Simulation summary

As measured, CS14 (R-3m) at ambient pressure has a volume of 25.30 Å³/atom (diffraction). With rev-vdW-DF2, we obtain for CS14 (R-3m) (under 1 GPa) a volume of 23.3 Å^3/atom.

With PBEsol+SOC, we obtain for La2In2Ge2O (I4/mmm) a computed band gap E_g of 0.00 eV.

With EAM (force field), we obtain for the Pt-Ni compound PtNi7 (P-6m2) a lowest ω_opt(Γ) (< 0 if imaginary) of 106.5 cm-1.

With r2SCAN, we obtain for the magnesium cadmium zinc sulfide MgCd4Zn3S8 (P3m1) (-0.8% uniaxial strain parallel to [0001]) a harmonic mean of the directional hole effective masses of 0.563 m_e, an elastic strain energy of 0.468 meV atom⁻¹ and an applied uniaxial stress (σ > 0 for tension) of -0.710 GPa.